Calculations on triclinic V<sub>3</sub>Se<sub>4</sub> in P-1 with PBEsol yield a volume per atom of 17.0 Å³ per atom. In the lab, V3Se4 (C2/m) shows a volume of 18.24 Å³/atom (diffraction).
Calculations on monoclinic TaCo in P2<sub>1</sub>/m with r2SCAN yield an E<sub>form</sub> of -0.15 eV atom⁻¹.
With r²SCAN+rVV10, we obtain for orthorhombic Ni<sub>4</sub>InSn<sub>2</sub>Sb in Pmm2 a volume per atom of 16.0 Å³ per atom.
Calculations on monoclinic Ca<sub>3</sub>RhCu in P2<sub>1</sub>/m (-0.8% biaxial strain in the (100) plane) with r2SCAN yield a unit-cell edge length a of 7.792 Å, a lattice parameter b of 4.223 Å, a unit cell dimension c of 8.082 Å, a D<sub>calc</sub> of 3.884 g/cm3, an avg. NN distance r<sub>NN</sub> of 2.826 Å and a shortest center-to-vertex distance in the Cu coordination polyhedron of 2.334 Å.
With r²SCAN+D3(BJ), we obtain for monoclinic C<sub>6</sub>H<sub>4</sub>S<sub>4</sub> in P2<sub>1</sub>/c (at 4.5 GPa) (remark: without LO-TO splitting) a highest-frequency Γ mode without LO–TO splitting of 3259 1/cm.
Calculations on trigonal BaBe<sub>2</sub>MgB<sub>2</sub>O<sub>6</sub>F<sub>2</sub> in P-3 with r2SCAN yield an electron effective mass m* of 0.53 m_0.
Calculations on tetragonal MgCu<sub>2</sub>I<sub>4</sub> in I-42m with MS0 yield a hole effective mass (harmonic mean over directions) of 0.830 m_0.
With HSE06, we obtain for MoCo4Al5 in P4/mmm a VRH shear modulus G of 126.0 GPa, a Young's modulus E in the Hill approximation of 312.6 GPa, a C11 of 352.9 GPa, a C12 of 126.0 GPa, a C13 of 128.4 GPa and a C33 of 336.6 GPa.
With PBEsol, we obtain for LiNb13O33 in C2/m (+0.75% shear strain between [100] and [010]) (remark: doubtful: the cells may differ in a second way, such as a distortion that only some of them made, so their differences needn't come from the stated change) an electron effective mass m* of 0.82 m_0.
Calculations on α-GeTe in R3m with HSE12 yield a calculated band gap E<sub>g</sub> of 0.85 eV. When it is measured, the optical gap is 0.8 eV (crystalline, approximate absorption edge, probably Burstein-shifted above the true gap).
Calculations on tetragonal Ni<sub>2</sub>CdZnSe<sub>4</sub> in I-42m with r2SCAN yield an E<sub>form</sub> of -0.41 eV atom⁻¹.
Calculations on ZrRu2Si3 in I4/mmm with r2SCAN yield an E<sub>form</sub> of -0.58 eV atom⁻¹.
With vdW-DF2, we obtain for trigonal MnN<sub>2</sub>Se<sub>2</sub> in P-3m1 (+3% biaxial strain in the (0001) plane, other dimensions held) a net magnetization of 0.59 Bohr magnetons per atom.
With PBEsol, we obtain for orthorhombic MgSiN<sub>2</sub> in Pna2<sub>1</sub> (at 6 GPa) a strong-absorption onset (α = 10 μm⁻¹) of 5.418 eV, a reflectance (589 nm) of 13.66 %, a n at 589 nm of 2.173, an absorption index k at 589 nm of 0.000, a n at 193 nm of 2.933 and an absorption index k at 193 nm of 0.862.
With TM, we obtain for Fe3Ir in P4/mmm (+3.6% biaxial strain in the (001) plane) an electronic density of states near the Fermi level (within about 0.2 eV) of 0.625 states/eV per atom, a mean carrier speed at the Fermi energy of 3.469 10⁵ m/s, a spin polarization ratio near the Fermi energy of -15.43 %, a highest spin moment of any atom of 2.785 μ_B, a ΔE vs. the undeformed cell of 28.17 meV per atom and an average in-plane stress (σ<sub>xx</sub> + σ<sub>yy</sub>)/2 (tensile > 0) of 10.22 GPa.
Calculations on tetragonal AgCd<sub>2</sub>InS<sub>4</sub> in I-42m with PET-MAD-S 1.6+D3(BJ) (machine-learned potential) (remark: without LO-TO splitting) yield a highest-frequency Γ mode without LO–TO splitting of 314 1/cm.